* Sb2S2Te (I4/mmm): PBE+D3(BJ) (remark: doubtful) density of states within about 0.2 eV of the Fermi energy 0.127 states/eV per atom
* Ni4HfZrSi4 (Cmmm), -0.5% uniaxial strain along [010]: DFT (PBEsol) density of states within about 0.2 eV of the Fermi energy 0.522 states/eV per atom, E_strain 0.173 meV atom⁻¹, uniaxial stress (tension positive) -0.867 GPa
* orthorhombic CoB (#62), uniaxial strain ε = +1% along [100]: DFT-LDA (remark: doubtful) density of states within about 0.2 eV of the Fermi energy 0.197 states/eV per atom
* hexagonal Ca2Sn (#194), lattice fixed to that of Ca2Ge: r2SCAN meta-GGA density of states within about 0.2 eV of the Fermi energy 0.066 states/eV per atom
* B2 RhAl (Pm-3m): r2SCAN meta-GGA density of states within about 0.2 eV of the Fermi energy 0.242 states/eV per atom, mean Fermi speed 6.126 10⁵ m/s, temperature of fusion (T_fus) 2678 K [observed: melting point = 2333 K (phase-diagram study by thermal analysis)]
* hexagonal TiSSe (#186): DFT (PBE) density of states within about 0.2 eV of the Fermi energy 0.269 states/eV per atom
* cubic PtPdSi (#216), uniaxial strain ε = +1.5% along [001]: r2SCAN meta-GGA density of states within about 0.2 eV of the Fermi energy 0.397 states/eV per atom, mean Fermi speed 7.307 10⁵ m/s, E_strain -2.153 meV atom⁻¹, uniaxial stress (tension positive) -1.561 GPa
* cubic CoNiCuIn (#216), lattice fixed to that of CoNiCuAl: RPBE (remark: doubtful) density of states within about 0.2 eV of the Fermi energy 1.211 states/eV per atom, electron spin polarization in an energy window around EF -54.15 %
* hexagonal La2Ni2I (#187), ε_biax = -1.5% in the (11-20) plane: PBEsol+SOC density of states within about 0.2 eV of the Fermi energy 0.926 states/eV per atom
* rhombohedral AuAg3In (#160), (0001) in-plane biaxial strain of +3%, no out-of-plane cell relaxation: DFT (PBEsol) density of states within about 0.2 eV of the Fermi energy 0.307 states/eV per atom, mean in-plane stress σ∥ (positive = tensile) 5.666 GPa
* orthorhombic In4N3As (#38), ε_biax = -2% in the (010) plane: LAK density of states within about 0.2 eV of the Fermi energy 0.114 states/eV per atom
* L12 Pd3Au (Pm-3m), +1% biaxial strain in the (110) plane: PW91 density of states within about 0.2 eV of the Fermi energy 1.327 states/eV per atom